Simulation summary

Calculations on Dy4Cu3Ga (R-3m) with r²SCAN yield a volume of 20.9 Å³/atom. In the lab, YPtSb (F-43m) shows a band gap of 0.16 eV (high-temperature resistivity). Calculations on half-Heusler YPtSb with r²SCANh yield a theoretical band gap of 0.92 eV. With r²SCAN+rVV10, we obtain for Br4 Fe3 O4 Sb2 (#64) a formation energy of -1.12 eV/atom. Calculations on N1 Sb1 (#36) with r²SCAN+rVV10 yield a theoretical band gap of 1.16 eV. Calculations on the (10-1) Cd8 Cr1 Hg3 Te12 surface (#1) with r²SCAN yield a surface energy of 0.23 J/m2. Calculations on the (11-23) Ru1 Sc2 Zn3 surface (#166) with r²SCAN yield a surface energy of 1.55 J/m2. With r²SCAN+rVV10, we obtain for the (10-2) surface of zabuyelite (Li2CO3) (C2/c) a surface energy of 0.46 J/m2. With r²SCAN+D4, we obtain for S1 Sb2 Te2 (#166) a volume of 30.2 Å³/atom.